Calculations on sodium chromium oxide (NaCrO2) (C2/m, no. 12) (at 8 GPa) with PBEsol yield a longest O bond length in the first coordination shell of 1.982 Å and a change in cell volume of -5.315 %.
With PBE0, we obtain for GaVO4 (P-421m) a theoretical minimum direct band gap of 2.888 eV.
When unstrained LaBr3 (P63/m) is measured, a = 7.965, c = 4.512 Å. When unstrained LaBr3 (hexagonal, P63/m) is measured, the density is 5.1 g/cm³ (298 K). Calculations on hexagonal LaBr3 (+1.2% biaxial strain in the (0001) plane) with PBEsol yield a lattice parameter a of 8.016 Å, a unit cell dimension c of 4.399 Å, a ρ_calc of 5.137 g/cm3, an average nearest-neighbour interatomic distance of 3.054 Å, a d_min(Br–first shell) of 3.054 Å and a longest Br bond length in the first coordination shell of 3.172 Å.
Calculations on K4SrSe2I2 (P4/mmm) with PET-OMat-S (machine-learned potential) (remark: without LO-TO splitting) yield a top zone-centre optical mode of 200 1/cm.